First-principles data

crystal, symmetry, system, theory, result, measured
Ag₂CdGeTe₄, Pc, temperature: 300, Boltzmann equation in r2SCAN, "directionally averaged lattice thermal conductivity κ_L at room temperature from the r2SCAN phonon BTE 0.86 W m⁻¹ K⁻¹; lattice contribution to the thermal conductivity along the least conducting axis at room temperature, calculated by solving the BTE with the r²SCAN functional 0.82 W m⁻¹ K⁻¹; max/min LTC anisotropy at room temperature (DFT-r2SCAN + BTE) 1.10; mean fractional phonon linewidth at room temperature from r²SCAN Boltzmann transport calculations 5.30 %; relative coherence contribution to the lattice thermal conductivity at room temperature (BTE, r2SCAN) 11.62 %", -
ZnMnGa4S8, P-4, -, Boltzmann equation in r2SCAN+rVV10, "relative coherence contribution to the lattice thermal conductivity at room temperature (BTE, r2SCAN) 1.00 %; mean fractional phonon linewidth at room temperature from r²SCAN Boltzmann transport calculations 0.90 %", -
Nb₆RhPd, Pm3̄, -, "r2SCAN, from the optical spectrum", intraband plasma frequency 2.90 eV, -
Zr₅O₂, C2/m, -, r2SCAN meta-GGA, mass density 6.77 g cm⁻³; energy relative to the most stable decomposition products 31 meV atom⁻¹; cohesive energy per atom 6.56 eV/atom; DOS at the Fermi level 0.45 per eV per atom, -
K₂ZnSnTe₄, I4̄2m, -, r2SCAN meta-GGA, mass density 4.75 g cm⁻³; energy relative to the most stable decomposition products -3 meV atom⁻¹; cohesive energy per atom 2.72 eV/atom, -
MgZn3S4, P-43m, -, HSE06 hybrid DFT, calculated band gap 3.63 eV, "Zn0.75Mg0.25S (alloy, P63mc): band gap = 3.95 eV (film, 300 K, optical transmission)"
Ag₂HgSI₂, Cmc2₁, -, rev-vdW-DF2, V/N 31.2 Å³ per atom, volume = 30.60 Å³/atom (diffraction)
YBiCr2O8, F222, "gap: HSE06, wavelength: 193, thickness: 500", "r2SCAN+U with independent particles and HSE06's gap, at long wavelengths", static refractive index in the independent-particle approximation 2.47; zero-frequency birefringence at the independent-particle level 0.543, -
Cs₆MgS₄, P6₃mc, -, r2SCAN+rVV10, bulk modulus 21 GPa, -
CuMnO₂, C2/m, -, r2SCAN+U with independent particles and r2SCAN+U's gap, spread of the absorption onset energy E_onset between polarisations 0.16 eV; IPA optical dielectric constant 6.84; optical absorption coefficient α at 589 nm 12.54 per μm; theoretical maximum solar cell efficiency for a film 50 nm thick 14.0 %, -
Hg₂CdZnS₄, I4̄2m, -, r2SCAN+rVV10, V/N 23.7 Å³ per atom, -
YGe₃, Cmcm, -, r2SCAN meta-GGA, mass density 6.16 g cm⁻³; energy relative to the most stable decomposition products 43 meV atom⁻¹; cohesive energy per atom 4.41 eV/atom; DOS at the Fermi level 0.30 per eV per atom, -
K₂SeS₂, Cmc2₁, -, r2SCAN+rVV10, mass density 2.71 g cm⁻³; energy relative to the most stable decomposition products -7 meV atom⁻¹; cohesive energy per atom 3.11 eV/atom, -
GeVO₄, I4₁/amd, -, HSE06 hybrid DFT, calculated band gap 2.25 eV, -
Ca₂SnGeN₄, I4̄2m, -, r2SCAN meta-GGA, V/N 15.1 Å³ per atom, -
Ca₂BiO₂(AsO₄), Cmc2₁, -, r2SCAN with independent particles and HSE06's gap, Abbe number 33.5; spread of the absorption onset energy E_onset between polarisations 0.92 eV; IPA optical dielectric constant 3.53; theoretical maximum solar cell efficiency for a film 500 nm thick 0.0 %; optical absorption coefficient α at 589 nm 0.00 per μm, -
dilithium cuprate, Immm, -, r2SCAN meta-GGA, mass density 3.75 g cm⁻³; cohesive energy per atom 4.10 eV/atom, "density = 3.68 g/cm³ (single crystal, X-ray diffraction)"
trizinc divanadate, C2/m, -, Boltzmann equation in the hybrid HSE06, "fractional contribution of the wave-like channel to κ_ph at room temperature (BTE, HSE06 force constants) 16.52 %; highest-to-lowest directional ratio of lattice thermal conductivity κ_l at room temperature obtained by solving the BTE with HSE06 1.33; lowest directional lattice thermal conductivity at room temperature from the Boltzmann transport equation with HSE06 2.87 W m⁻¹ K⁻¹; mean relative phonon linewidth at room temperature (HSE06) 4.8 %; Tr(κ_ph)/3 at room temperature at the HSE06 level 3.27 W m⁻¹ K⁻¹", -
(010)-oriented ZrSnSe₄ surface, Imm2, -, r2SCAN+rVV10, surface energy 0.34 J/m², -
ordered ZnTe₀.₅S₀.₅, Cm, -, "AMSET without the carriers' screening of phonons (r2SCAN's bands fitted to HSE06's, with spin-orbit coupling)", "μ_e (AMSET, 300 K) 375 cm²/(V s); (S²σ)_max (n-type, T = 300 K, AMSET) 3.0 μW/(cm K²); S (AMSET, n_e = 10¹⁹ cm⁻³, T = 300 K) -102 uV/K; peak n-type ZT at room temperature with an assumed lattice thermal conductivity 0.08; μ_e (AMSET, 300 K, second-best axis) 372 cm²/(V s); polar optical phonon scattering rate of electrons in the pure crystal at room temperature 27.1 per ps", -
Sc6Se2S3, C2/m, -, r2SCAN meta-GGA, shear modulus of elasticity 45 GPa; Young's modulus E 114 GPa, -
RuBe₄, Cmcm, -, DFT (PBEsol), shear modulus of elasticity 121 GPa; Young's modulus E 294 GPa, -
LaRuGe, P4/nmm, -, r2SCAN meta-GGA, calculated band gap 0.00 eV, -
ZnTi6N4, Cmcm, -, r2SCAN meta-GGA, bulk modulus 215 GPa, -